{"compound": "monoclinic Sn4PbGeS2Te4", "space_group": "Cm", "method": "PET-OMat-S (machine-learned potential)", "volume [Å³/atom]": 30}
{"compound": "monoclinic ordered CdS0.75Te0.25", "space_group": "Cm", "method": "PBEsol+D3(BJ)", "volume [Å³/atom]": 26}
{"compound": "cubic Cs2LiSb", "space_group": "F-43m", "method": "DFT (PBEsol)", "volume [Å³/atom]": 36}
{"compound": "ZrPd2Ga", "space_group": "P63/mmc", "method": "r²SCAN+D3(BJ)-ATM", "volume [Å³/atom]": 17}
{"compound": "orthorhombic germanium ditelluride", "space_group": "Fdd2", "system": "(001) biaxial strain, ε = -3%", "method": "r2SCAN meta-GGA", "volume [Å³/atom]": 37}
{"compound": "tetragonal aluminum antimonide", "space_group": "P42/mnm", "method": "HISS", "volume [Å³/atom]": 31, "experiment": "AlSb (F-43m): volume = 28.86 Å³/atom (diffraction)"}
{"compound": "alpha-titanium", "system": "(10-10) biaxial strain, ε = +0.5%", "method": "GFN1-xTB (tight binding)", "volume [Å³/atom]": 18, "experiment": "unstrained Ti (P63/mmc): volume = 17.66 Å³/atom (diffraction)"}
{"compound": "monoclinic Mg2CdSnTe4", "space_group": "P2/m", "method": "BEEF-vdW", "volume [Å³/atom]": 30}
{"compound": "AgGaTe2", "space_group": "R3m", "method": "HSE03", "volume [Å³/atom]": 32, "experiment": "AgGaTe2 (I-42d): volume = 29.51 Å³/atom (diffraction)"}
{"compound": "orthorhombic ordered Hg0.8Zn0.2S0.8Te0.2", "space_group": "Imm2", "method": "DFT (PBEsol)", "volume [Å³/atom]": 26}
{"compound": "monoclinic NaTe", "space_group": "C2/m", "method": "DFT-LDA", "volume [Å³/atom]": 28}
{"compound": "tetragonal Ti4IrCu", "space_group": "P4/mmm", "method": "PET-OMat-S (machine-learned potential)", "volume [Å³/atom]": 16}